Simulation summary

In experiments on GaP (F-43m), the volume is 20.24 Å³/atom (diffraction). DFT-r2SCAN gives wurtzite GaP (P63mc) a cell volume per atom of 20.2 Å³ per atom.
DFT-r2SCAN gives CoIr3 (I4/mmm) an electronic DOS in a window of about ±0.4 eV centered on the Fermi energy of 0.899 states/eV per atom, a spin polarization near E_F of -17.06 % and a largest on-site spin moment of 1.916 μ_B.
MS-PBEl gives RuIrO4 (P21) (2 + 2 superlattice) (remark: doubtful: it includes the strain energy of another functional's geometry) an E_f of -0.68 eV atom⁻¹.
DFT-HSE06 gives Ga2ZnSe2S2 (Cmm2) (1 + 1 superlattice) a m_e* of 0.20 m0.
DFT-r2SCAN predicts that TaNbPd2 (Pccm) (2 + 2 superlattice) has a mass per unit volume of 12.27 g/cm³, an average nearest-neighbor distance ⟨d_NN⟩ of 2.694 Å, a lattice parameter along the a axis of 6.036 Å, a unit-cell parameter b of 9.356 Å, a unit-cell parameter c of 4.665 Å and a Ta–neighbour distance averaged over the 14 closest atoms of 2.976 Å.
WC gives IrGeP (Pmn21) an E_f of -0.54 eV atom⁻¹.
When CdSe (P63mc) is measured, the shear modulus is 15.3 GPa, the Young's modulus is 50 GPa, the C11 is 70.46 GPa (hexagonal, single crystal, 298 K), the C12 is 46.09 GPa (wurtzite, single crystal, 298 K, adiabatic), the C13 is 39.3 GPa (single crystal, 298 K) and the C33 is 83.6 GPa (hexagonal). PET-OMAD-S (machine-learned potential) gives wurtzite cadmium selenide a Voigt–Reuss–Hill shear modulus of 14.21 GPa, a VRH Young's modulus of 39.02 GPa, a C11 of 70.71 GPa, a C12 of 44.69 GPa, a C13 of 37.23 GPa and a C33 of 82.00 GPa.
DFT-HSE06 gives PdAg2Au2 (Pmmm) (1 + 1 superlattice) a calculated E_gap of 0.00 eV.
In the lab, VB (Cmcm) shows a formation enthalpy of -138.49 kJ/mol (298 K). WC gives vanadium monoboride (Pnma) (remark: doubtful: it includes the strain energy of another functional's geometry) an E_f of -0.87 eV atom⁻¹.
AM05 predicts that BiIn2NiPd (P3m1) (remark: doubtful: it includes the strain energy of another functional's geometry) has an E_f of -0.17 eV atom⁻¹.
DFT-r2SCAN gives Mg2SrBaSi2 (P4mm) an electronic DOS in a window of about ±0.4 eV centered on the Fermi energy of 0.098 states/eV per atom.
DFT-r2SCAN gives AgCuAs2S2 (Pmc21) (1 + 1 superlattice) an Ag–neighbour distance averaged over the 4 closest atoms of 2.532 Å.
r2SCAN+rVV10 predicts that MnIr2Co (P4/mmm) (remark: doubtful) has a cell volume per atom of 13.1 Å³ per atom.
Experiment gives GeS (Pnma) a band gap of 1.6 eV. mTASK gives orthorhombic GeS (Pnma) a calculated E_gap of 1.80 eV.
SCAN gives gallium vanadate (I-4) a m_e* of 3.33 m0.
DFT-PBEsol predicts that BaSrTi2O6 (Pmm2) (1 + 1 superlattice) (remark: doubtful) has a directionally averaged hole effective mass (harmonic mean) of 1.272 m0.
Stillinger-Weber (force field) predicts that Cd2Hg2S2TeSe (R3m) (1 + 1 superlattice) has a cell volume per atom of 27.7 Å³ per atom.
PET-OMat-S (machine-learned potential) gives GaInTa2Hf2 (P2/c) (2 + 2 superlattice) a Voigt–Reuss–Hill shear modulus of 65.30 GPa, a VRH Young's modulus of 167.4 GPa, a ν (Hill average) of 0.282, an isotropic aggregate V_P of 4.099 km s⁻¹, a transverse sound velocity v_t of the polycrystalline aggregate of 2.260 km s⁻¹ and a θ_D from elastic constants of 278.3 K.
DFT (LDA) gives CoHf2Sb (P21/m) (remark: doubtful: it includes the strain energy of another functional's geometry) an E_f of -0.54 eV atom⁻¹.
PBEsol+SOC predicts that TaNbGaC (Pm) (1 + 1 superlattice) has an electronic DOS in a window of about ±0.4 eV centered on the Fermi energy of 0.339 states/eV per atom.
DFT-r2SCAN gives Au4Pd4PtBa3 (P2) (2 + 2 superlattice) a mass per unit volume of 11.68 g/cm³, an average nearest-neighbor distance ⟨d_NN⟩ of 2.891 Å, a lattice parameter along the a axis of 9.792 Å, a unit-cell parameter b of 5.682 Å, a unit-cell parameter c of 9.871 Å and an angle β between the conventional lattice vectors a and c of 109.4 deg.
PET-OMat-S (machine-learned potential) predicts that Sc8FeRuCo2 (P422) (1 + 1 superlattice) has an E_f of -0.25 eV atom⁻¹.
MACE-MPA-0 (machine-learned potential) predicts that Ag2Ga (Cmcm) has an E_f of -0.03 eV atom⁻¹.
DFT-HSE06 predicts that Ni3Ti2 (Cmcm) has a calculated E_gap of 0.00 eV.
PET-OMat-S (machine-learned potential) predicts that FeCoC (P2/m) (1 + 1 superlattice) has a bulk elastic modulus of 231 GPa.
In experiments on KCl (Fm-3m), the volume is 31.15 Å³/atom (diffraction). AM05 predicts that potassium chloride has a cell volume per atom of 32.0 Å³ per atom.
DFT-r2SCAN gives MnLi2Br4 (Cmmm) an E_f of -1.63 eV atom⁻¹.
MACE-MPA-0 (machine-learned potential) predicts that In2CaBa2Sb4 (C2/m) has a Voigt–Reuss–Hill shear modulus of 12.00 GPa, a VRH Young's modulus of 31.57 GPa, a ν (Hill average) of 0.315, an isotropic aggregate V_P of 2.845 km s⁻¹, a transverse sound velocity v_t of the polycrystalline aggregate of 1.478 km s⁻¹ and a θ_D from elastic constants of 151.1 K.
DFT-r2SCAN predicts that Al4FeMn (P4/mmm) has an electronic DOS in a window of about ±0.4 eV centered on the Fermi energy of 0.282 states/eV per atom, a spin polarization near E_F of -41.09 % and a largest on-site spin moment of 2.935 μ_B.
r2SCANh gives SnCeO4 (P4/mmm) (1 + 1 superlattice) a calculated E_gap of 1.98 eV.
DFT-PBEsol predicts that Cu2C2N2SeS (Pm) (1 + 1 superlattice) has a low-frequency dielectric constant of 5.9.
PET-OMAD-S (machine-learned potential) gives Al4Cu (C2/m) an E_f of -0.03 eV atom⁻¹.